In experiments on CuSe2 (Pnnm), the volume is 19.43 Å³/atom (diffraction). With PBE, we obtain for orthorhombic CuSe₂ a volume of 20 Å³ per atom.

With vdW-DF3-opt2, we obtain for trigonal Ac₂BiI₂ (#164) a volume of 43 Å³ per atom.

Calculations on tetragonal Ho₂NiAuSb₂ (#115) with PBEsol yield a volume of 22 Å³ per atom.

Calculations on InAl3N4 (Pm) with r2SCAN yield a volume of 12 Å³ per atom.